DFT results

PBE+D3(BJ) run on Sb₄As₃I₃ in #12, under biaxial strain of +2% in the (001) plane, other dimensions fixed finished: N(E) within ~0.2 eV of EF = 0.442 states/eV per atom, strain energy per atom = 6.448 meV atom⁻¹, average in-plane stress (σxx + σyy)/2 (tensile > 0) = 1.700 GPa
GGA-PBEsol run on WC-type hafnium mononitride finished: incompressibility = 255 GPa; vs measured: HfN (Fm-3m): bulk modulus = 260 GPa